{"formula": "Sr4Ti3O10", "sg": "I4/mmm", "xc": "r2SCAN+rVV10", "hydrogenic donor ionization energy E_D [meV]": 2.1, "donor Bohr radius [Å]": 29.1, "ε_static (point-charge screening)": 127.8}
{"formula": "Hf2Ti3Ge4", "sg": "P2_1/c", "case": "(11-3) facet", "xc": "r²SCAN", "work function Φ [eV]": 3.94}
{"formula": "diaspore (AlO(OH))", "xc": "G₀W₀@r2SCAN", "quasi-particle gap from single-shot GW [eV]": 9.30}
{"formula": "Pr2Zn", "sg": "I4/mmm", "xc": "r²SCAN", "bulk modulus B_0 [GPa]": 43}
{"formula": "Ti4MoCo", "sg": "P3m1", "xc": "r²SCAN", "D_calc [g/cm3]": 6.23, "signed distance to the hull of all other phases (positive above) [meV/atom]": 80, "cohesive energy per atom [eV atom⁻¹]": 4.93, "total density of states (TDOS) at E_F [per eV per atom]": 0.93}
{"formula": "BaIn2Se4", "sg": "Fddd", "xc": "HSE", "theoretical smallest direct band-gap energy E_g,dir [eV]": 2.67, "theoretical E_g^SOC [eV]": 2.53, "measured": "band gap 2.62 eV (single crystal, 11 K, optical energy gap)"}
{"formula": "N2O4", "sg": "Im-3", "xc": "r2SCAN+rVV10", "hole polaron level above the VBM [eV]": 2.15, "energy gain upon hole self-trapping [eV]": 0.841}
{"formula": "CaRh6SiAs3", "sg": "P-6m2", "xc": "r²SCAN", "heat of formation [eV atom⁻¹]": -0.82}
{"formula": "ZrCoGa2", "sg": "I4mm", "xc": "r²SCAN", "remark": "the magnetic order is undecided", "largest local moment [μB]": 0.46, "net magnetization [T]": 0.00, "spin polarization ratio at the Fermi energy (absolute value) [%]": 0.00, "ferromagnetic stabilization energy relative to the lowest competing magnetic order [meV per magnetic atom]": -1}
{"formula": "chalcopyrite AgInS2", "sg": "I-42d", "xc": "r²SCAN", "volume [Å³ per atom]": 24.6, "measured": "volume 24.16 Å³/atom (diffraction)"}
{"formula": "HfMn6GaGe5", "sg": "P6mm", "xc": "r²SCAN", "modulus of rigidity (G) [GPa]": 97, "Young's modulus [GPa]": 238}
{"formula": "Sr16V7MoO32", "sg": "P-1", "xc": "r2SCAN+U", "D_calc [g/cm3]": 5.25, "signed distance to the hull of all other phases (positive above) [meV/atom]": 2}
{"formula": "Sm2RhGe3", "sg": "P6/mmm", "case": "(20-21) facet", "xc": "r²SCAN", "surface energy σ [J/m^2]": 1.03}
{"formula": "Ba7Bi3O2", "sg": "I4/mmm", "xc": "r²SCAN", "net magnetic moment μ [μB/atom]": 0.00}
{"formula": "ZrPd6Bi", "sg": "Fm-3m", "case": "(331) facet", "xc": "r²SCAN", "surface energy σ [J/m^2]": 1.39}
{"formula": "Ag3SnTe3", "sg": "R-3", "case": "neutral Te monovacancy, tellurium chemical potential at its upper limit", "xc": "r2SCAN+rVV10", "ΔE_f [eV]": 1.79}
{"formula": "Ti3V2Ge3", "sg": "P6_3/mcm", "case": "(10-11) facet", "xc": "r²SCAN", "work function Φ [eV]": 3.83}
{"formula": "HfZr3", "sg": "P63/mmc", "xc": "r²SCAN", "degree of elongation of the equilibrium particle shape": 1.06, "flatness of the Wulff construction": 1, "area fraction of the dominant facet family in the Wulff shape [%]": 44, "average surface energy γ_avg of the Wulff particle [J/m^2]": 1.852, "E_f of a 5 nm nanoparticle [eV atom⁻¹]": 0.343, "ECS sphericity": 0.97}
{"formula": "Mn2NbS6", "sg": "C2/m", "xc": "r2SCAN+rVV10, with faces that a learned potential relaxed and DFT didn't", "energy of formation of a 5 nm nanocrystal based on surface slabs optimised with an ML potential instead of DFT [eV atom⁻¹]": -0.832}
{"formula": "ZnBeO2", "sg": "Pna2_1", "xc": "HSE", "theoretical band gap [eV]": 4.78}
{"formula": "NaAu9Zn3", "sg": "C2/m", "xc": "r²SCAN", "net magnetic moment μ [μB/atom]": 0.00}
{"formula": "Zr3C", "sg": "R-3m", "case": "(10-14) facet", "xc": "r²SCAN", "surface energy σ [J/m^2]": 1.70}
{"formula": "Ag2Al2Te3S", "sg": "C2", "xc": "HSE06 with spin-orbit coupling where it matters, averaged at 300 K, over all directions", "average hole effective mass (HSE06) [mₑ]": 0.53}
{"formula": "Mg4VO5", "sg": "I4/m", "xc": "r2SCAN+U+rVV10", "largest local moment [μB]": 2.19, "net magnetization [T]": 0.00, "ferromagnetic stabilization energy relative to the lowest competing magnetic order [meV per magnetic atom]": -42}